Calculated properties

SrFeSbO5 (C2/c)
functional: HSE06 hybrid DFT
largest local moment: 3.81 μB
saturation magnetisation μ_0M_s: 0.00 T
energy of the lowest non-ferromagnetic order relative to the ferromagnetic state: -17 meV per magnetic atom

vuagnatite (CaAlSiO4(OH))
functional: HSE06 hybrid DFT
computed smallest direct gap: 7.38 eV

BaPt2S3(103) slab (P4_12_12)
functional: r2SCAN meta-GGA
surface formation energy: 0.8 J/m²

Sc6SiS5 (C2/m)
functional: r2SCAN meta-GGA
computed bandgap: 0.0 eV

powellite (calcium molybdate)
functional: r2SCAN+U
mean atomic volume: 13 Å³/atom
experimental value: volume = 12.99 Å³/atom (298 K, diffraction)

Zr3Co (Cmcm)
functional: r2SCAN meta-GGA
G-modulus: 39 GPa
elastic modulus: 105 GPa

KNaSe3(010) slab (Cmc2_1)
functional: r2SCAN meta-GGA
surface formation energy: 0.2 J/m²

YPt2Zn4(310) slab (P4_2/mnm)
functional: r2SCAN meta-GGA
surface formation energy: 1.3 J/m²

Sc4Ir3 (R-3)
functional: r2SCAN meta-GGA
G-modulus: 72.7 GPa
elastic modulus: 189 GPa

HfCoGa2 (I4mm)
functional: r2SCAN meta-GGA
magnetic moment: 0.0 μB per atom

Na2BaSi2O6 (P2_1)
functional: HSE06 hybrid DFT
computed bandgap: 6.1 eV

kröhnkite-type Na2Cd(SO4)2·2H2O
functional: HSE06 hybrid DFT
computed smallest direct gap: 6.42 eV

Mg2SeS (P-4m2)
functional: AFQMC on cohesion (against r2SCAN)
change in cohesive energy on going from DFT to auxiliary-field QMC: 0.01 eV atom⁻¹

YPtGa (Pnma)
functional: r2SCAN meta-GGA
D_calc: 10.07 g/cm^3
cohesive energy per atom: 5.42 eV atom⁻¹
electronic density of states at the Fermi level N(E_F): 0.521 per eV per atom

YFe2Al (Pmma)
functional: r2SCAN meta-GGA
G-modulus: 55 GPa
elastic modulus: 137 GPa

churchite-(Y) (YPO4·2H2O)
functional: r2SCAN meta-GGA
r2SCAN-calculated ε_inf: 2.75

Mn3Ga2O8 (C2/m)
functional: r2SCAN meta-GGA
mean atomic volume: 11 Å³/atom

YAl3O6 (C2/c)
functional: G0W0 with the Bethe-Salpeter equation (from r2SCAN)
remark: estimated for the indirect exciton, with the direct one at 6.96 eV
computed optical bandgap at the G0W0/BSE level: 6.66 eV

Li2CaSiSe4(101) slab (I-42m)
functional: r2SCAN+rVV10
remark: perhaps lowered by a distortion
surface formation energy: 0.6 J/m²

Ti4SiC2 (Cmcm)
functional: r2SCAN meta-GGA
mean atomic volume: 13 Å³/atom

orthorhombic bismuth chromite
functional: r2SCAN+U
magnetic moment: 0.0 μB per atom
experimental value: BiCrO3 (C2/c): saturation moment per atom = 0.01 μB (in a saturating field, approximate weak net moment of antiferromagnet, below 120 K)

TlTaS3 (Pnma)
functional: HSE06+D3
magnetic moment: 0.0 μB per atom

half-Heusler ScPtSb (F-43m)
functional: r2SCAN meta-GGA
D_calc: 9.38 g/cm^3
energy relative to the most stable decomposition products: -265 meV/atom
cohesive energy per atom: 5.39 eV atom⁻¹

Ta5B6 (Cmmm)
functional: r2SCAN meta-GGA
E_f: -0.8 eV atom⁻¹